DFT results

formula	space group	case	functional	remark	computed smallest direct gap [eV]	experimental value
MgZnTe₂	R3m, no. 160	-	DFT-PBEsol	-	1.313	-
InGaNSb	R3m	(11-20) surface, 7.8 Å film	DFT-PBEsol	doubtful: the gap is so narrow that the bands may be crossed or inverted	0.304	-
SiGe	R-3m	-	HSE06@PBE	-	1.521	-
α-PtO2	P-3m1	sheet, 1 layer	DFT-PBEsol	-	2.144	-
Al2AsP	P3m1	(11-20) surface, 11.9 Å film	DFT (LDA)	-	1.663	-
Na₃ClI₂(112̄0) surface	P3̄m1, no. 164	film thickness 6.6 Å	DFT-HSE06	-	4.080	-
tetradymite-type Sb₂SeTe₂	R3̄m, no. 166	sheet, 2 ML	DFT-HSE06	-	0.675	bulk Sb2SeTe2 (R-3m): band gap = 0.34 eV (296 K, optical transmission)
CdSb-type ZnSb	-	-	HSE06@PBE	-	0.797	-
GeTiO3	R-3	-	rev-vdW-DF2	doubtful	1.426	-
epsilon-In₂S₃(0001) surface	-	film thickness 8.8 Å	HSE06@PBE	-	2.720	bulk In2S3 (β, I41/amd): smallest direct gap = 2.03 eV (300 K, optical)
Cd₂AsPSe₆	R3, no. 146	sheet, 1-layer-thick film	HSE06@PBE	-	1.980	-
alumotantite (AlTaO₄)	-	-	HSE06@PBE	-	5.325	-